Computed values

Compound; Space group; System; Theory; Remark; Result; experimental value
CsCl-type SiRu; No. 221; (110)-oriented surface, 6.2 Å film; r2SCAN; -; computed band gap 0.00 eV; bulk SiRu (P213): band gap 0.26 eV (electrical transport)
SnGe4Si; No. 44; (010)-oriented surface, 4.1 Å film, hydrogen-capped; PET-OMat-S (machine-learned potential); -; surface energy relative to the bulk and H2 molecules 0.225 J/m²; -
full-Heusler SnCo2Ti; -; -; PBEsol; -; "density of states within about 0.4 eV of the Fermi level 0.555 states/eV per atom; spin polarisation near the Fermi level 1.32 %; largest spin moment on one atom 1.015 μB"; ordered moment 1.03 μB (for Co, Moment per Co)
AlGaInP3; No. 156; -; PET-OMAD-S+D3(BJ) (machine-learned potential); -; volume 21.3 Å³ per atom; -
Ge4STeSe2; -; 2D form; revTPSS; doubtful; ionization potential 4.14 eV; -
NiAs-type vanadium phosphide; -; (10-10)-oriented surface, 13.6 Å film; MS2; -; density of states within about 0.2 eV of the Fermi level 0.829 states/eV per atom; -
TiHfSi2; No. 11; (010)-oriented surface, 5.6 Å film; MACE-MPA-0 (machine-learned potential); -; surface energy 1.83 J/m²; -
AgCu3SO; No. 160; -; HSE06; -; computed band gap 2.19 eV; -
Mo3TiCN3; No. 156; neutral Mo vacancy (site 2 of 3), 32-atom cell; r2SCAN; -; "mean outward shift of the defect site's first shell of neighbours 0.078 Å; largest shift of a host atom 0.292 Å"; -
Al2S3 (aluminium sulfide); No. 167; -; PBEsol; -; volume 17.1 Å³ per atom; -
GeSb2STe3; R3m; neutral S vacancy, 28-atom cell, from the pure elements; LDA; -; defect formation energy 1.43 eV; -
Ti2VCN2; P3m1; neutral N vacancy (next to 6 Ti), 24-atom cell; PBEsol; -; density of states within about 0.4 eV of the Fermi level 0.474 states/eV per atom; -